Compound; Symmetry; Case; Theory; Remark; Result; observed
Ba2Br5; Ibam; -0.75% biaxial strain in the (001) plane; GGA-PBEsol; -; lowest optical phonon at the zone centre (negative if imaginary) 43.97 cm⁻¹; -
Sc2O2S; P-3m1; -; SevenNet-0 (machine-learned potential); -; energy of formation -3.1 eV/atom; Sc2O2S (hexagonal, P63/mmc): formation enthalpy -1828 kJ/mol (298 K)
Al2Ag2SeS3; C2, #5; -; PET-OMAD-S (machine-learned potential); -; bulk modulus 67 GPa; -
Ga4Se3S5; P1, #1; biaxial ε∥ = +2.4%, (001) plane; GGA-PBEsol; doubtful; "mean electronic relative permittivity 8.453; long-wavelength refractive index (mean over directions) 2.907"; -
Al3InN3As; P3m1, #156; -; PET-OMat-S (machine-learned potential); -; energy of formation -0.6 eV/atom; -
RuLuNaH6; F-43m, #216; -; r²SCAN+SOC; -; energy of formation -0.6 eV/atom; -
Cd6S5Te; Cm, #8; -; r²SCAN; -; energy of formation -0.8 eV/atom; -
In3PAsSb; P3m1, #156; -; DFT-LDA; without LO-TO splitting; top optical phonon 308 cm-1; -
CaLa2Cu; P4mm; -; GGA-PBEsol; -; volume 29 Å³/atom; -
Sn2CdSrO6; R3, #146; -; r²SCAN+D3(BJ); doubtful: it includes the strain energy of another functional's geometry; energy of mixing from CdSnO3 and SrSnO3 in the R-3 structure -1.206 meV/atom; -
Ca2In2S5; P-3m1; +1.6% biaxial strain in the (0001) plane; rVV10; without LO-TO splitting; top optical phonon 384 cm-1; -
LaAcK2Se4; P2/m, #10; -; AM05; -; theoretical band gap 2.3 eV; -
magnesium metasilicate post-perovskite; Cmcm, #63; +2.25% shear deformation between [010] and [100]; r²SCAN; -; lowest optical phonon at the zone centre (negative if imaginary) 204.3 cm⁻¹; -
yttrium orthovanadate; P2/c, #13; -; HSE; -; energy of formation -3.1 eV/atom; -
AlMg4; I4/m, #87; -; PET-MAD-S 1.6 (machine-learned potential); -; volume 21 Å³/atom; -
YLuO3; P21/m, #11; -; GGA-PBEsol; -; energy of formation -3.4 eV/atom; -
WZr2Ge2Si4; C222, #21; -; GGA-PBEsol; -; phonon-limited resistivity at 300 K 19 μΩ cm; -
wurtzite BP; P63mc; +1.6% uniaxial strain along [0001]; GFN1-xTB (tight binding); -; "energy relative to the unstrained cell 3.795 meV/atom; uniaxial stress, positive in tension 6.247 GPa"; -
famatinite Cu3SbS4; -; -; GGA-PBEsol; -; lowest optical phonon at the zone centre (negative if imaginary) 75.22 cm⁻¹; -
AuPtSr4; P4/mmm, #123; -; r²SCAN; -; energy of formation -0.6 eV/atom; -
Ru4Al3In9; P1; -; r²SCAN; -; "density 7.499 g/cm³; mean distance to the nearest neighbour 2.607 Å; lattice constant a 6.934 Å; lattice constant b 6.966 Å; lattice constant c 6.971 Å; mean distance from In to its 2 nearest neighbours 2.681 Å"; -
Cu3S; Cmcm; -; GGA-PBEsol; -; "density 7.270 g/cm³; mean distance to the nearest neighbour 2.265 Å; lattice constant a 6.911 Å; lattice constant b 5.477 Å; lattice constant c 5.376 Å; mean distance from the Cu site to its 2 nearest neighbours 2.288 Å"; -
AlGa2As3; I-4m2, #119; 1.5 GPa; r²SCAN; -; "lattice constant a 3.989 Å; lattice constant c 16.86 Å; density 4.842 g/cm³; mean distance to the nearest neighbour 2.438 Å; shortest distance from Ga to its first shell of neighbours 2.439 Å; longest distance from Ga to its first shell of neighbours 2.443 Å"; -
ScZn5; F-43m; -; HSE; -; lowest optical phonon at the zone centre (negative if imaginary) 76.57 cm⁻¹; -
Ca2MgSbBi; Cmc21; -; GGA-PBEsol; -; volume 29 Å³/atom; -
Nb2ScB6; P6/mmm, #191; -; HSE; without LO-TO splitting; top optical phonon 843 cm-1; -
GaInSc2LuN5; Imm2, #44; -; GGA-PBEsol; -; volume 12 Å³/atom; -
TiSi2C3; Imm2, #44; -; HSE; -; mean electron mass 0.36 m_e; -
Al3Rh4W; P4/mmm, #123; -; DFT-LDA; -; density of states within about 0.2 eV of the Fermi level 0.338 states/eV per atom; -
MgCa2NAs; P4/mmm, #123; with the lattice vectors of Ca2MgNSb; GGA-PBEsol; without LO-TO splitting; top optical phonon 445 cm-1; -
dihafnium silicide; I4/mcm, #140; -; optB88-vdW; doubtful; density of states within about 0.4 eV of the Fermi level 0.449 states/eV per atom; -
vanadium monoselenide; P63/mmc, #194; biaxial ε∥ = -2.4%, (0001) plane; HSE; not the ground state; volume 19 Å³/atom; unstrained VSe (P63/mmc): volume 16.59 Å³/atom (diffraction)